Calculated properties

Crystal & Space group & System & experiment & Theory & Result \\
\hline
Y2Co5Ni5 & Pmmm & - & - & r2SCAN meta-GGA & cell parameter a 3.979 Å; b 4.766 Å; lattice parameter c 8.615 Å \\
IrSc3Y3Te2 & P31m, trigonal & - & - & r2SCAN meta-GGA & cell parameter a 7.985 Å; lattice parameter c 4.002 Å \\
Pd3Ir2 & R-3m, rhombohedral & Au substituting for Pd (next to 3 Ir and 9 Pd), 1 out of 21 & - & r2SCAN meta-GGA & cell parameter a 2.747 Å; lattice parameter c 33.62 Å; average nearest-neighbor distance at the 12-coordinate dopant site 2.776 Å; relative change in mean atomic volume 0.483 % \\
AlB2-type niobium diboride & - & Ga substituting for Nb, 4.17% Ga substitution & - & r2SCAN meta-GGA & cell parameter a 3.092 Å; lattice parameter c 3.345 Å; average nearest-neighbor distance at the 12-coordinate dopant site 2.439 Å; relative change in mean atomic volume 0.024 % \\
Sn3O4 (tritin tetroxide) & P21/c, monoclinic & Cd substituting for Sn (6-fold site), 1 out of 12 & - & r²SCAN+rVV10 & cell parameter a 7.898 Å; b 4.717 Å; lattice parameter c 5.958 Å; average nearest-neighbor distance at the 6-coordinate dopant site 2.267 Å; relative change in mean atomic volume -2.153 % \\
1T-chromium ditelluride & P-3m1, trigonal & - & a = 3.782, c = 6.02 Å (single crystal, 120 K, single-crystal X-ray diffraction) & rev-vdW-DF2 & cell parameter a 3.788 Å; lattice parameter c 6.079 Å; density ρ 6.752 g/cm³; avg. NN distance r_NN 2.684 Å; average layer-to-layer distance 6.079 Å \\
Ga2Ba5Sb & Fmmm, orthorhombic & K substituting for Ba (4-fold site), 1 out of 20 & - & r2SCAN meta-GGA & cell parameter a 12.39 Å; b 12.40 Å; lattice parameter c 16.84 Å; average nearest-neighbor distance at the 4-coordinate dopant site 3.683 Å; relative change in mean atomic volume 0.348 % \\
AlCu2Ta & P4mm, tetragonal & - & - & r2SCAN meta-GGA & cell parameter a 2.832 Å; lattice parameter c 6.905 Å \\
cubic perovskite BZO & - & W substituting for Zr, 1 out of 8 & - & r2SCAN meta-GGA & cell parameter a 4.188 Å; average nearest-neighbor distance at the 6-coordinate dopant site 2.041 Å; relative change in mean atomic volume -1.241 % \\
CsVP2S7 & C2 & - & a = 8.601, b = 9.518, c = 6.729 Å (single crystal, 293 K, single-crystal X-ray diffraction, on the paper's own axes) & HSE06 hybrid DFT & cell parameter a 8.614 Å; b 9.712 Å; lattice parameter c 7.134 Å; density ρ 2.638 g/cm³; avg. NN distance r_NN 2.207 Å; ∠(a, c) of the conventional cell 97.37 deg \\
NiMnAc2O6 & C2/m, monoclinic & - & - & r2SCAN meta-GGA & cell parameter a 9.600 Å; b 5.539 Å; lattice parameter c 5.554 Å \\
SnPt3La2 & P63/mmc, hexagonal & Al substituting for Sn, 1 out of 6 & - & r2SCAN meta-GGA & cell parameter a 4.523 Å; lattice parameter c 16.34 Å; average nearest-neighbor distance at the 3-coordinate dopant site 2.435 Å; relative change in mean atomic volume -0.703 % \\